{"compound": "Lu3O4Cl", "space_group": "Cmcm, orthorhombic", "method": "r2SCAN", "calculated band gap [eV]": 4.56}
{"compound": "Al2B2P2O11", "space_group": "C2, monoclinic", "method": "DD-r²SCANH", "calculated band gap [eV]": 10.99}
{"compound": "tetragonal SrCuO2", "method": "HSE06", "calculated band gap [eV]": 2.15, "expt.": "SrCuO2 (Cmcm): band gap 1.42 eV (single crystal, 300 K, polarized absorption)"}
{"compound": "Sr2Sb2O2Se3", "space_group": "C2/m, monoclinic", "system": "start: r²SCAN", "method": "GW (G0W0@r²SCAN)", "calculated band gap [eV]": 1.49, "expt.": "Sr2Sb2O2Se3 (P21/c): optical gap 1.72 eV (at an unstated temperature, by diffuse reflectance, on a powder)"}
{"compound": "InSnIBr2", "space_group": "Cm, monoclinic", "method": "r2SCAN", "calculated band gap [eV]": 1.03}
{"compound": "RbNbF6", "space_group": "Fm-3m, cubic", "method": "r2SCAN", "calculated band gap [eV]": 6.31}
{"compound": "La6Ir2Al", "space_group": "Immm", "method": "r2SCAN", "calculated band gap [eV]": 0.00}
{"compound": "CsNbF6", "space_group": "Fm-3m, cubic", "method": "HSE06", "calculated band gap [eV]": 7.92}
{"compound": "ScZr2Br2Cl5", "space_group": "C2, monoclinic", "method": "HSE06", "calculated band gap [eV]": 0.70}
{"compound": "Sb2PoTe2", "space_group": "R-3m", "method": "r²SCAN+D4", "calculated band gap [eV]": 0.00}
{"compound": "fcc LaH3", "method": "GW (G0W0@r²SCAN)", "calculated band gap [eV]": 0.70, "expt.": "optical gap 1.87 eV"}
{"compound": "K4BeP2", "space_group": "R-3m", "method": "HSE06", "calculated band gap [eV]": 1.83}